compound & symmetry & case & theory & result & lab value \\
\hline
CdI2-type SiS2 & P-3m1 & at 8 GPa & DFT-LDA & computed minimum direct energy gap 1.904 eV & - \\
Rb4HClBr2 & P2/m & - & HSE06 hybrid DFT & computed minimum direct energy gap 4.845 eV & - \\
BeZn5S4Te2 & R3 & - & r²SCAN0 & computed minimum direct energy gap 3.192 eV; median photon energy hν for optical transitions 7.550 eV & - \\
Sn5Ge3O8 & P4mm & P4mm order with 33% unlike pairs & DFT-LDA & computed minimum direct energy gap 0.645 eV & - \\
MgGeS3 & Pnma & - & evGW@r²SCAN & computed minimum direct energy gap 1.224 eV; median photon energy hν for optical transitions 4.285 eV & - \\
AlSH & P1 & at the lattice parameters of GaSH & HSE06+D3(BJ) & computed minimum direct energy gap 3.555 eV & - \\
ScAgV2O7 & C2 & under uniaxial strain of -0.8% in the [100] direction & mBJ & computed minimum direct energy gap 2.140 eV & - \\
NaBeSb & P4/nmm & at the lattice parameters of NaBeAs & HSE06 hybrid DFT & computed minimum direct energy gap 1.271 eV; directional harmonic mean hole mass ⟨1/mh*⟩⁻¹ 0.211 m_0 & - \\
ZrTiO4 & Pmmm & +2.4% uniaxial strain along [010], other dimensions held & PBE0 & computed minimum direct energy gap 4.147 eV & unstrained ZrTiO4 (alloy, Pbcn): band gap = 3.65 eV (diffuse reflectance at room temperature) \\
ordered Mg0.5Zn0.5Te0.25S0.75 & Cm & - & DD-r²SCANH & computed minimum direct energy gap 3.054 eV & - \\
Sr2LuNbO6 & C2/m & - & revTPSS & computed minimum direct energy gap 3.190 eV & - \\
thiourea & P21/c & under 4 GPa & HSE06+D3 & computed minimum direct energy gap 5.314 eV; directional harmonic mean hole mass ⟨1/mh*⟩⁻¹ 1.802 m_0 & - \\
Ga2AlN3 & P3m1 & under biaxial strain of +2% in the (0001) plane & PBE0 & computed minimum direct energy gap 4.322 eV & Ga2AlN3 (alloy, P63mc): band gap = 4.09 eV (film, photoluminescence peak) \\
PdS2O5 & C2/c & +1.2% biaxial strain in the (010) plane & HSE06 hybrid DFT & computed minimum direct energy gap 2.447 eV & - \\
Si2H4O2SSe & Pc & at 2 GPa & r²SCAN+D3(BJ) & computed minimum direct energy gap 3.594 eV & - \\
CS14 & R-3m & under 4 GPa & r²SCAN+D3(BJ) & computed minimum direct energy gap 2.496 eV & - \\
C2N2S2Se & Pnma & (001) plane strained biaxially by +3.6%, remaining dimensions unchanged & r²SCAN+D3(BJ) & computed minimum direct energy gap 2.601 eV & - \\
bismuth oxide & P-421c & under uniaxial strain of +1% in the [110] direction & mBJ & computed minimum direct energy gap 2.558 eV & unstrained Bi2O3 (β, tetragonal, P-421c): band gap = 2.58 eV \\
Nb2O5 & Pnma & - & Hartree-Fock & computed minimum direct energy gap 12.93 eV & Nb2O5 (orthorhombic, Pbam): band gap = 3.5 eV \\
Sc2H2FBr3 & P3m1 & - & sX-LDA & computed minimum direct energy gap 3.869 eV & - \\
C20H8N2S4 & P21 & at 6 GPa & rev-vdW-DF2 & computed minimum direct energy gap 1.431 eV & - \\
C3S8 & P-1 & under 6 GPa & HISS & computed minimum direct energy gap 2.657 eV & - \\
tetradymite (Bi2Te2S) & - & applied [1-100]–[0001] shear of +4.5% & HSE06+D3 & computed minimum direct energy gap 0.700 eV; ΔE vs. the undeformed cell 2.249 meV atom⁻¹; shearing stress (τ) 0.429 GPa & unstrained Bi2Te2S (R-3m): band gap = 0.22 eV (polycrystal, from the Seebeck coefficient against temperature) \\
Cd3Al2S5Se & R3 & - & AK13 & computed minimum direct energy gap 3.485 eV & - \\